Calculated properties

InP, +3% uniaxial deformation along [001] by GFN1-xTB (tight binding) => atomic volume 26.8 A^3/atom; vs observed: unstrained InP (F-43m): volume = 25.03 Å³/atom (diffraction)
ordered Ga$_{0.5}$In$_{0.5}$N (space group R3m, rhombohedral) by PET-OMAD-S (machine-learned potential) => atomic volume 13.4 A^3/atom